First-principles data

HSE06 predicts that alpha-Sn ([110]–[001] shear strain: +6.75%) has a calculated band gap Eg of 0.0 eV. As measured, unstrained Sn (Fd-3m) has a band gap of 0 eV (at an unstated temperature). r²SCAN+rVV10 predicts that PdGeS4 [P2/m] (at 8 GPa) has a cell parameter a of 5.869 Å, a lattice parameter b of 3.374 Å, a c lattice constant of 5.493 Å, a density of 5.004 g cm⁻³, a ⟨dNN⟩ of 2.348 Å and a shortest Pd–X distance (X in the first shell) of 2.355 Å. LDA predicts that Al3Nb [#194] has a mean density of states in a window of roughly ±0.2 eV centred on EF of 0.542 states/eV per atom. optB88-vdW gives hcp Pd [P63/mmc] an atomic volume of 15 Å³ per atom. In experiments on Pd (Fm-3m), the volume is 14.75 Å³/atom (diffraction).